Computed values

Crystal; Symmetry; measured; Method; Result
Si: silicon with 3 H added and 1 Si removed, in charge state +1, structure 5aecdb; -; -; PBEsol; E − E_initial -2.94 eV
CsNi2Si2; I4/mmm; -; PBE; "density 4.49 g/cm^3; cohesive energy of the solid 4.02 eV per atom; electronic DOS g(E_F) 0.54 per eV per atom"
TiNiAl5; P4/mmm; -; r²SCAN; magnetic moment 0.00 Bohr magnetons per atom
L12 TiPt3; Pm-3m; volume = 14.80 Å³/atom (diffraction); PBE; volume per atom 15.4 Å³ per atom